Computed values

ordered CoSi₀.₅Ge₀.₅ (P4/mmm, no. 123) (uniaxial strain ∥ [110]: -2%) was studied in DFT (PBEsol), where its volume equals 11.3 Å³ per atom.

Within DFT (PBEsol), In₂GaSb₂Bi (Imm2, no. 44) (uniaxial strain ∥ [001]: -4.5%) is found to have a volume of 33.2 Å³ per atom.

InGaO₃ (R3m, no. 160) was studied in SevenNet-0+D3(BJ) (machine-learned potential), where its volume equals 11.8 Å³ per atom. Measurements on InGaO3 (P63/mmc) find a volume of 11.42 Å³/atom (diffraction).

TaWMo₂N₄ (P3m1, no. 156) (uniaxial strain ∥ [0001]: +1%) was studied in DFT (PBEsol), where its volume equals 10.1 Å³ per atom.

Within DFT (PBE), NbTiGeSi₃ (C2, no. 5) is found to have a volume of 14.9 Å³ per atom.

Within DFT (PBEsol), TlCu₃HfSe₄ (P4̄3m, no. 215) is found to have a volume of 25.4 Å³ per atom.

MnCuAs (copper manganese arsenide) (Pmm2, no. 25) was studied in DFT (PBEsol), where its volume equals 13.7 Å³ per atom.

Within DFT (PBEsol), ordered Mg₀.₅Zn₀.₅O (P3̄m1, no. 164) is found to have a volume of 9.5 Å³ per atom.

Within PET-MAD-S 1.6+D3(BJ) (machine-learned potential), GeSiN₂O (Cm, no. 8) is found to have a volume of 12.6 Å³ per atom.

Within PET-OMAD-S (machine-learned potential), Ruddlesden–Popper Sr3Ti2O7 (I4/mmm) (-2% biaxial strain in the (001) plane) is found to have a volume of 12.4 Å³ per atom. In the lab, unstrained Sr3Ti2O7 (I4/mmm) shows a volume of 12.92 Å³/atom (diffraction).

Within DFT (PBEsol), CaRuO₃ (calcium ruthenium trioxide) (Pnma, no. 62) (uniaxial strain ∥ [100]: +0.8%) is found to have a volume of 11.1 Å³ per atom. Measurements on unstrained CaRuO3 (Pnma) find a volume of 11.29 Å³/atom (diffraction).

Within PET-OMat-S (machine-learned potential), KTlTeF₆ (P4₂/mmc, no. 131) (P = 3 GPa) is found to have a volume of 17.4 Å³ per atom.

Within GFN1-xTB (tight binding), Ga₆AlP₇ (R3m, no. 160) (uniaxial strain ∥ [112̄0]: +1%) is found to have a volume of 22.5 Å³ per atom.

Within DFT (PBEsol), ordered Cs₀.₅Rb₀.₅Cl₀.₅I₀.₅ (P4mm, no. 99) ((001) in-plane biaxial strain of -3.6%) is found to have a volume of 45.5 Å³ per atom.

zinc blende Si₀.₅Ge₀.₅ (F4̄3m, no. 216) was studied in Tersoff (force field), where its volume equals 21.3 Å³ per atom.

PtPd₃Si₄ (Amm2, no. 38) was studied in DFT (PBE), where its volume equals 14.7 Å³ per atom.

rorisite (CaFCl) (P4/nmm, no. 129) (P = 2.5 GPa) was studied in DFT (PBEsol), where its volume equals 16.1 Å³ per atom. In experiments on CaFCl (P4/nmm) at ambient pressure, the volume is 17.23 Å³/atom (diffraction).

Within DFT (PBEsol), ordered Sn₀.₅Ge₁.₅SiN₄ (Pm, no. 6) is found to have a volume of 12.4 Å³ per atom.

Within PBE+D3(BJ), TiPtTe₄ (P2/m, no. 10) is found to have a volume of 25.4 Å³ per atom.

MnZnCl2Br2 (C2/m) was studied in rVV10, where its volume equals 24.5 Å³ per atom.

In₄GeTe₇ (P3̄m1, no. 164) was studied in r2SCAN+rVV10, where its volume equals 30.6 Å³ per atom.

Within DFT (PBE), ScAlO₃ (scandium orthoaluminate) (R32, no. 155) is found to have a volume of 10.3 Å³ per atom. Experiment gives ScAlO3 (Pnma) a volume of 9.30 Å³/atom (293 K, diffraction).

Within SevenNet-l3i5 (machine-learned potential), Ba₂TiMoO₆ (Fm3̄m, no. 225) is found to have a volume of 13.6 Å³ per atom.

Within DFT (PBEsol), NaCuB₂Te₄ (I422, no. 97) is found to have a volume of 21.4 Å³ per atom.

Li₂TaSbO₆ (R3, no. 146) ((0001) in-plane biaxial strain of -1%) was studied in DFT-LDA, where its volume equals 10.0 Å³ per atom.

cuprite (dicopper oxide) was studied in DFT (PBEsol), where its volume equals 12.6 Å³ per atom. In experiments on Cu2O (Pn-3m), the volume is 12.96 Å³/atom (diffraction).

Within MACE-MPA-0 (machine-learned potential), rock-salt NbC (Fm-3m) is found to have a volume of 11.4 Å³ per atom. When NbC (Fm-3m) is measured, the volume is 11.16 Å³/atom (diffraction).

Within MACE-MPA-0 (machine-learned potential), HfTi₂N₃ (P3̄m1, no. 164) ((112̄0) in-plane biaxial strain of +0.8%) is found to have a volume of 10.4 Å³ per atom.

Within DFT (PBE), fluorite-type titanium(II) hydride is found to have a volume of 7.2 Å³ per atom. When it is measured, the volume is 7.42 Å³/atom (diffraction).

Cs6ZnSnS6 (Cm) (+2.4% biaxial strain in the (100) plane) was studied in PET-MAD-S 1.6 (machine-learned potential), where its volume equals 37.7 Å³ per atom.

NbMoO₅ (Amm2, no. 38) (uniaxial strain ∥ [001]: -1.5%) was studied in SevenNet-0 (machine-learned potential), where its volume equals 14.1 Å³ per atom.

KLaHf2O6 (Amm2) was studied in MACE-MPA-0 (machine-learned potential), where its volume equals 14.1 Å³ per atom.